At the PET-OMat-S (machine-learned potential) level, lutetium tantalum carbide (LuTaC2) [R-3m] shows a frequency of the lowest Γ-point optical mode (negative values denote imaginary frequencies) of 106.2 cm⁻¹. According to GGA-PBEsol, Ta2MoPd [Fm-3m] (on the lattice of Hf2MoPd) has a calculated band gap E_g of 0.00 eV. According to SevenNet-l3i5 (machine-learned potential), TaRhIr2 intermetallic [P4/mmm] has a volume of 15.1 Å3/atom. At the rSCAN level, SrMgAl3 intermetallic [I-4m2] shows a calculated band gap E_g of 0.00 eV. According to WC, TiNbRu3Ga intermetallic [Amm2] (+3% uniaxial strain along [001]) has an average DOS within approximately ±0.2 eV of the Fermi level of 0.204 states/eV per atom. At the BEEF-vdW level, ordered In0.75Ga0.25As [P-4m2] shows a volume of 28.7 Å3/atom. At the GGA-PBEsol level, BaSrAl2Ga2O8 [P-3] shows a frequency of the lowest Γ-point optical mode (negative values denote imaginary frequencies) of 55.57 cm⁻¹, a one-third of the trace of the high-frequency dielectric tensor of 3.321, a n_∞ (orientational average) of 1.822 and an extraordinary minus ordinary refractive index of -0.051. At the HSE06 hybrid DFT level, Cu1 I2 Li4 N1 [Immm] shows a mass per unit volume of 3.739 g/cc, an average nearest-neighbour interatomic distance of 2.174 angstrom, a lattice constant a of 3.810 angstrom, a unit-cell parameter b of 6.720 angstrom, a cell length c of 12.46 angstrom and an average of the 6 shortest interatomic distances from the I site of 2.900 angstrom. According to GW (G0W0@HSE06), ordered Cs0.5K0.5HS [Pm] (+2% biaxial strain in the (100) plane, other dimensions held) has a calculated band gap E_g of 5.70 eV. At the DFT-LDA level, In3 S2 Se2 [C2/m] (-1.5% biaxial strain in the (001) plane) shows an average DOS within approximately ±0.2 eV of the Fermi level of 0.176 states/eV per atom, a ΔE vs. the undeformed cell of 3.677 meV per atom and a mean biaxial stress (tension positive) of -1.765 GPa. According to GGA-PBEsol, Cu3Ga2 [C2/m] has a frequency of the lowest Γ-point optical mode (negative values denote imaginary frequencies) of 118.3 cm⁻¹, a λ_ep of 0.306 and a 300 K electron mean free path of 15.80 nm. At the GGA-PBEsol level, ordered RhBiSe0.75S0.25 [R3] shows an arithmetic mean of the Voigt and Reuss shear moduli of 61.20 GPa, an E_VRH of 157.3 GPa, a maximum zone-centre vibrational frequency of the computational cell of 286.9 cm⁻¹, a ΔH_mix relative to RhBiSe (P213) and RhBiS (P213) of 6.534 meV per atom, a Poisson's ratio from the Hill-averaged bulk and shear moduli of 0.285 and a speed of sound (longitudinal, polycrystalline) of 4.434 km s⁻¹. At the r2SCAN meta-GGA level, Cu2 S1 Se1 Si1 Te2 Zn1 [Cm] shows a volume of 22.9 Å3/atom. At the GGA-PBEsol level, kesterite-type Cu2ZnSnS4 (remark: without LO-TO splitting) shows a highest Γ-point phonon frequency of 339 cm⁻¹. Experiment gives it a highest zone-centre phonon of 352 cm⁻¹ (single crystal, polarised Raman scattering). According to r2SCAN meta-GGA, Br1 Cl5 In1 Sr2 Tl1 [P1] has a static relative permittivity of 13.3. According to MACE-MPA-0 (machine-learned potential), SrLaFe [Cmcm] has a formation energy of 0.10 eV per atom. According to r2SCAN meta-GGA, LaCuGa intermetallic [Imm2] has an average DOS within approximately ±0.4 eV of the Fermi level of 0.532 states/eV per atom, a direction-averaged Drude plasma frequency of 2.575 eV and a direction-averaged ρλ of 29.22 10⁻¹⁶ Ω m². According to OFR2, As1 Ga3 P2 [C222] has a calculated band gap E_g of 1.37 eV. According to r2SCAN+SOC, C3 N3 Ta1 Ti5 [P4mm] has a volume of 10.0 Å3/atom. At the PET-OMat-S+D3(BJ) (machine-learned potential) level, Al3PAs2 [P3m1] shows a volume of 21.9 Å3/atom. According to GGA-PBEsol, strontium palladium phosphide (SrPdP) [I41md] (-0.5% uniaxial strain along [100]) has a frequency of the lowest Γ-point optical mode (negative values denote imaginary frequencies) of 103.1 cm⁻¹. At the r2SCAN meta-GGA level, lanthanum gold selenide (LaAuSe2) [C2/m] shows an average distance from the Se site to the atoms in its nearest-neighbour shell of 2.417 angstrom. According to r2SCAN+D3(BJ)+SOC, hafnium titanium niobium carbide (HfTiNbC3) [I4mm] has a volume of 11.2 Å3/atom. According to HSE06 hybrid DFT, Zr2V3Mn intermetallic [R-3m] has a formation energy of 0.20 eV per atom. At the HISS level, ZrTaRu2 intermetallic [P4/mmm] shows a volume of 16.3 Å3/atom. At the r2SCAN meta-GGA level, MoPt3 intermetallic [I4/mmm] shows a formation energy of -0.29 eV per atom. According to GGA-PBEsol, gold aluminum sulfide (AuAlS2) [R-3m] has a frequency of the lowest Γ-point optical mode (negative values denote imaginary frequencies) of 88.24 cm⁻¹, a one-third of the trace of the high-frequency dielectric tensor of 8.133, an average κ_L at 300 K of 13.05 W/mK, a lattice thermal conductivity perpendicular to the c axis at 300 K of 10.20 W/mK, a κ_L,c(300 K) of 18.73 W/mK and a directionally averaged lattice thermal conductivity at 300 K without isotope scattering of 13.09 W/mK. According to PET-OMAD-S (machine-learned potential), Pb3ZnTe4 [C2/m] has a frequency of the lowest Γ-point optical mode (negative values denote imaginary frequencies) of 37.13 cm⁻¹. At the r2SCAN meta-GGA level, lithium copper gallium selenide (LiCuGa2Se4) [I-42m] shows a volume of 22.3 Å3/atom. At the r2SCAN meta-GGA level, Al1 H1 P1 Rb1 [P63mc] (+3% biaxial strain in the (0001) plane) shows a frequency of the lowest Γ-point optical mode (negative values denote imaginary frequencies) of 62.66 cm⁻¹. At the r2SCAN meta-GGA level, Cu3Au-type MnNi3 (+1% uniaxial strain along [110]) shows a net magnetization of 1.39 Bohr magnetons per atom. Measurements on unstrained MnNi3 (Cu3Au(L1_2) type, ordered, Pm-3m) find a saturation moment per atom of 1.1 μB (extrapolated to 0 K, highest reported value). At the M06-SX level, GdTaO4 [P2/c] shows a calculated band gap E_g of 6.25 eV.